Simulation summary

With AM05, we obtain for hexagonal LaTeF [P6₃/mmc, hexagonal] (in the unit cell of LaSeF) a calculated direct gap Eg,dir of 0.559 eV.
Calculations on PtPdGeSi [Pmn21] with optB86b-vdW yield an electronic DOS in a window of about ±0.2 eV centered on the Fermi energy of 0.265 states/eV per atom.
Calculations on trigonal ordered MoS₁.₅Se₀.₅ [P3m1, trigonal] with HSE06+D3(BJ) yield a calculated direct gap Eg,dir of 1.708 eV.
Calculations on orthorhombic Mg₄NiRh [Cmmm, orthorhombic] ((010) in-plane biaxial strain of -1%) with HISS yield an electronic DOS in a window of about ±0.2 eV centered on the Fermi energy of 0.229 states/eV per atom, an energy relative to the unstrained structure of 1.247 meV/atom and an average in-plane stress (tensile positive) of -1.288 GPa.
Calculations on TiVBr6 [P-31m] (on the lattice of HfVBr6) with HSE06+D3(BJ) yield a calculated bandgap energy of 1.5 eV.
Calculations on trigonal LaSnSbO₆ [P312, trigonal] with hybrid DFT (HSE06) yield an average volume per atom of 14 Å³ per atom.
Calculations on monoclinic Ag₂InGaSe₂Te₂ [C2, monoclinic] with hybrid DFT (HSE06) yield an average volume per atom of 30 Å³ per atom.
With WC, we obtain for rhombohedral SrIn₂P₂ [R-3m, rhombohedral] (remark: doubtful: the gap is so narrow that the bands may be crossed or inverted) a calculated bandgap energy of 0.1 eV.
With DFT (r2SCAN), we obtain for tetragonal Na₂CdGeSe₄ [I-42m, tetragonal] a calculated bandgap energy of 1.8 eV.
Calculations on CrAs2 [P63/mmc] with DFT (r2SCAN) yield an average volume per atom of 17 Å³ per atom.
With DFT (PBEsol), we obtain for cubic cadmium oxide (CdO) [Fm-3m, cubic] ((110) in-plane biaxial strain of -1.5%) an average volume per atom of 13 Å³ per atom. Experimentally, unstrained CdO (Fm-3m) has a volume of 12.95 Å³/atom (diffraction).
With DFT (PBEsol), we obtain for cubic MgLuScIn [F-43m, cubic] an average volume per atom of 23 Å³ per atom.
Calculations on TiMoCSi [Pmm2] with DFT (PBEsol) (remark: without LO-TO splitting) yield an ω_max(Γ) of 748 1/cm.
With rMGGAC, we obtain for cubic Mn₂FeSn [F-43m, cubic] (remark: doubtful) an electronic DOS in a window of about ±0.2 eV centered on the Fermi energy of 0.639 states/eV per atom, a mean Fermi velocity ⟨vF⟩ of 2.672 10⁵ m/s, a DOS spin polarization near EF of 1.46 % and a highest spin magnetic moment among all atomic sites of 3.902 μ_B.
Calculations on monoclinic silver tetrachloroaurate (AgAuCl₄) [C2/c, monoclinic] ((001) in-plane biaxial strain of -2%) with r2SCAN+D3(BJ) yield an average volume per atom of 24 Å³ per atom. In experiments on unstrained AgAuCl4 (C2/c), the volume is 24.88 Å³/atom (diffraction).
Calculations on NiSnF6 [R-3] (at 2.5 GPa) with hybrid DFT (HSE06) yield a volumetric strain of -9.604 %.
With SG4, we obtain for tetragonal WPtCd [P4/nmm, tetragonal] ((001) in-plane biaxial strain of -1.5%) an electronic DOS in a window of about ±0.2 eV centered on the Fermi energy of 0.413 states/eV per atom, an energy relative to the unstrained structure of 10.05 meV/atom and an average in-plane stress (tensile positive) of -6.375 GPa.
Calculations on tetragonal HfPbSi₂O₈ [I-4m2, tetragonal] with mBJ yield a reciprocal of the direction-averaged inverse hole effective mass of 2.959 m0.
With DFT (PBEsol), we obtain for tetragonal Ba₂MgF₆ [I4/mmm, tetragonal] ((001) in-plane biaxial strain of +1.5%) an energy relative to the unstrained structure of 2.283 meV/atom and an average in-plane stress (tensile positive) of 1.615 GPa.
With DFT (r2SCAN), we obtain for HfTiMoCo [P4mm] (on the lattice of HfTiMoPt) a net magnetization of 0.1 μB per atom.
With hybrid DFT (HSE06), we obtain for Hf2VAu [P4/mmm] (remark: doubtful: the average over energy may be far from the value at the Fermi level itself, and can even change the other way) an electronic DOS in a window of about ±0.2 eV centered on the Fermi energy of 0.805 states/eV per atom.
Calculations on TlCdFCl2 [P21/m] with r2SCAN+rVV10 yield an a-axis lattice constant of 7.787 Å, a cell length b of 3.897 Å, a unit-cell parameter c of 8.348 Å, a theoretical density of 5.590 g/cm³, an average nearest-neighbor distance of 2.441 Å and an angle between the a and c axes of the conventional cell of 107.5 degrees.
Calculations on orthorhombic Ti₂CuB₂ [Cmmm, orthorhombic] with SOGGA yield an electronic DOS in a window of about ±0.2 eV centered on the Fermi energy of 0.402 states/eV per atom.
With hybrid DFT (HSE06), we obtain for cubic VMnAl₂ [F-43m, cubic] (-3% uniaxial deformation along [110]) a lowest zone-centre optic mode frequency (negative when imaginary) of 172.1 1/cm.